First-principles data

DD-PBE0 run on tetragonal Li2PtF6 (No. 136), neutral H_i, 36 atoms per supercell finished: calculated maximum gap around the Fermi energy = 3.235 eV, calculated energy gap between occupied and unoccupied states = 0.000 eV, total magnetization of the cell = 1 Bohr magnetons, maximum site-projected spin moment = 0.345 Bohr magnetons
DFT-HSE06 run on triclinic Pb6STe5 (No. 2), neutral Vac_Pb (next to 2 S and 4 Te), 24 atoms per supercell finished: calculated maximum gap around the Fermi energy = 1.127 eV, calculated energy gap between occupied and unoccupied states = 0.000 eV
DFT-r2SCAN run on ilmenite-type ZnSnO3, Ta_Zn, 1/8 substitution finished: calculated maximum gap around the Fermi energy = 1.346 eV, calculated energy gap between occupied and unoccupied states = 0.000 eV [experimental value: undoped ZnSnO3 (R-3): band gap = 3.7 eV (powder, optical absorption)]
DFT-PBEsol run on SrPtH4 (Immm), neutral H vacancy, 36-atom cell finished: calculated maximum gap around the Fermi energy = 0.964 eV, calculated energy gap between occupied and unoccupied states = 0.000 eV
DFT-HSE06 run on alpha-La2W2O9, Sr_La (site 2 of 2), 1/4 substitution finished: calculated maximum gap around the Fermi energy = 2.352 eV, calculated energy gap between occupied and unoccupied states = 2.285 eV, total magnetization of the cell = 1 Bohr magnetons, maximum site-projected spin moment = 0.597 Bohr magnetons
DFT-HSE06 run on wadsleyite (Mg2SiO4) (No. 74), Bi_Si, 1/4 substitution finished: calculated maximum gap around the Fermi energy = 3.081 eV, calculated energy gap between occupied and unoccupied states = 1.140 eV, total magnetization of the cell = 1 Bohr magnetons, maximum site-projected spin moment = 0.282 Bohr magnetons [experimental value: undoped Mg2SiO4 (forsterite, Pnma): band gap = 8.8 eV (298 K, approximate value)]
M06-SX run on monoclinic Hf2TiGeO8 (No. 10), neutral F_i, 24 atoms per supercell finished: calculated maximum gap around the Fermi energy = 2.290 eV, calculated energy gap between occupied and unoccupied states = 1.538 eV, total magnetization of the cell = 1 Bohr magnetons, maximum site-projected spin moment = 0.355 Bohr magnetons
DFT-HSE06 run on trigonal AgAlS2 (No. 156), Nb_Ag, 1/9 substitution finished: calculated maximum gap around the Fermi energy = 0.733 eV, calculated energy gap between occupied and unoccupied states = 0.000 eV, total magnetization of the cell = 4 Bohr magnetons, maximum site-projected spin moment = 2.059 Bohr magnetons [experimental value: undoped AgAlS2 (I-42d): band gap = 3.13 eV (single crystal, room-temperature gap)]
DFT-r2SCAN run on orthorhombic Cd4SSe2Te (No. 38), neutral Te_S, 32 atoms per supercell finished: calculated maximum gap around the Fermi energy = 0.781 eV, calculated energy gap between occupied and unoccupied states = 0.781 eV
rMS-RPBEl run on rhombohedral GeAs2Te4 (No. 166) finished: calculated maximum gap around the Fermi energy = 0.304 eV, calculated energy gap between occupied and unoccupied states = 0.304 eV
DFT-HSE06 run on monoclinic NaTlS3 (No. 8), neutral S_Tl, 30 atoms per supercell finished: calculated maximum gap around the Fermi energy = 1.595 eV, calculated energy gap between occupied and unoccupied states = 0.000 eV
DFT-PBEsol run on cubic Ra2ZnTeO6 (No. 225), neutral Vac_Ra, 30 atoms per supercell finished: calculated maximum gap around the Fermi energy = 0.343 eV, calculated energy gap between occupied and unoccupied states = 0.000 eV
DFT-HSE06 run on YFe2O4 (C2/m) finished: calculated maximum gap around the Fermi energy = 1.450 eV, calculated energy gap between occupied and unoccupied states = 1.248 eV, maximum site-projected spin moment = 3.805 Bohr magnetons
HSE06+D3(BJ) run on alpha-BiI (C2/m), Sn substituting for Bi (site 2 of 4), 6.25% Sn finished: calculated maximum gap around the Fermi energy = 0.418 eV, calculated energy gap between occupied and unoccupied states = 0.418 eV, total magnetization of the cell = 1 Bohr magnetons, maximum site-projected spin moment = 0.256 Bohr magnetons [experimental value: BiI (C2/m): band gap = 0.17 eV (roughly, a direct gap, at 80 K, by angle-resolved photoemission, on a single crystal)]
rMS-RPBEl run on As2Te3, neutral Vac_As in a sheet, 35 atoms per supercell finished: calculated maximum gap around the Fermi energy = 0.998 eV, calculated energy gap between occupied and unoccupied states = 0.000 eV
DFT-HSE06 run on Cd3Zn5O8 (P3m1) finished: calculated maximum gap around the Fermi energy = 1.150 eV, calculated energy gap between occupied and unoccupied states = 1.150 eV